First-principles data

| Compound | Space group | Case | Functional | Remark | Result | experimental value |
|---|---|---|---|---|---|---|
| rhombohedral Mo3TiRb2O12 | R32 | - | r2SCAN | - | magnetic moment 0.00 Bohr magnetons per atom | - |
| LiBaAuSbAs | P4/nmm | - | r2SCAN | - | E_form -0.84 eV atom⁻¹ | - |
| hexagonal ZnCsSb | P63/mmc | - | HSE06 | - | calculated energy band gap 1.12 eV | - |
| RbLi2AcF6 | Fm-3m | no spin | r2SCAN | - | E_form -3.63 eV atom⁻¹ | - |
| rhombohedral Bi2SrTe4 | R-3m | - | r²SCAN+rVV10 | - | calculated energy band gap 0.91 eV | - |
| tetragonal TiHfBa2O6 | P4mm | - | r2SCAN | - | average volume per atom 13.8 Å^3/atom | - |
| xenotime-type ScAsO4 | - | - | r²SCAN with independent particles and HSE06's gap | - | Abbe's number 45.5 | - |
| tetragonal Zn4SbPI2 | I-4 | - | r²SCAN+rVV10 | - | E_form -0.33 eV atom⁻¹ | - |
| rhombohedral LiBiC2O6 | R-3 | - | r2SCAN | - | ε_elec from r2SCAN 3.63 | - |
| triclinic ZnAg2Cl6 | P1 | - | r²SCAN+rVV10 | - | average volume per atom 23.1 Å^3/atom | - |
| hexagonal Pd2Sr2GeP | P-6m2 | - | PBEsol | - | ρ_calc 6.01 g/cm^3; electronic DOS g(E_F) 0.68 per eV per atom | - |
| trigonal Hf4Cs8AsF21 | P3m1 | - | PBEsol, harmonic | - | lowest Γ-point optical phonon frequency (PBEsol, negative if imaginary) 13 cm⁻¹; highest zone-centre vibrational frequency in PBEsol neglecting LO–TO splitting 571 cm⁻¹; lowest phonon frequency at cell-doubling q-points (PBEsol, negative if imaginary) 15 cm⁻¹; most negative phonon frequency (PBEsol, 0 if no imaginary modes) 0 cm⁻¹; maximum phonon frequency (PBEsol) 571 cm⁻¹; centroid of the PBEsol phonon density of states 187 cm⁻¹ | - |
| orthorhombic PtTlNaS2 | Cmc21 | - | PBE | without LO-TO splitting | highest-frequency Γ mode without LO–TO splitting 326 cm⁻¹ | - |
| trigonal Hf2CH2 | P-3m1 | - | r2SCAN | - | magnetic moment 0.00 Bohr magnetons per atom | - |
| tetragonal NbTa8 | I4/mmm | - | r2SCAN | - | solar absorptance α_s (flat surface) 32 %; localized surface plasmon resonance quality factor −ε_1/ε_2 at 633 nm 0.56; reflectance at 633 nm 51 %; T_vis (10 nm film) 43 % | - |
| rhombohedral RhLiS2 | R-3m | - | r2SCAN | - | magnetic moment 0.00 Bohr magnetons per atom | - |
| tetragonal NbON | I41md | - | r²SCAN+rVV10 | - | average volume per atom 13.1 Å^3/atom | NbON (P21/c): volume = 10.65 Å³/atom (diffraction) |
| orthorhombic GaInS3 | Ama2 | - | r²SCAN+rVV10 | - | electron effective mass averaged in the layer plane 0.34 m_0 | - |
| cubic In3HgPd4 | Im-3m | - | r2SCAN | - | magnetic moment 0.00 Bohr magnetons per atom | - |
| monoclinic CrNa2H2F8 | C2/m | - | r²SCAN+U | - | ρ_calc 2.97 g/cm^3; decomposition energy ΔE_d (compound minus competing phases) -16 meV atom⁻¹ | - |
| monoclinic Ga3InAu4Na | C2 | - | r2SCAN | - | E_form -0.27 eV atom⁻¹ | - |
| tetragonal Ti2EuSrO5 | P4/mmm | - | r2SCAN | - | ρ_calc 6.00 g/cm^3; decomposition energy ΔE_d (compound minus competing phases) 38 meV atom⁻¹; energy of cohesion 6.27 eV atom⁻¹; electronic DOS g(E_F) 0.31 per eV per atom | - |
| C15 Be2Ti | - | - | r2SCAN | - | ρ_calc 3.29 g/cm^3; decomposition energy ΔE_d (compound minus competing phases) -38 meV atom⁻¹; energy of cohesion 4.35 eV atom⁻¹; electronic DOS g(E_F) 0.34 per eV per atom | density = 3.21 g/cm³ (powder, pycnometry) |
| monoclinic Pb3CN2S2 | C2/m | - | r²SCAN+rVV10 | - | lowest zone-center optical phonon frequency 25 cm⁻¹; max. Gamma-point phonon frequency (incl. LO/TO splitting) 2155 cm⁻¹ | - |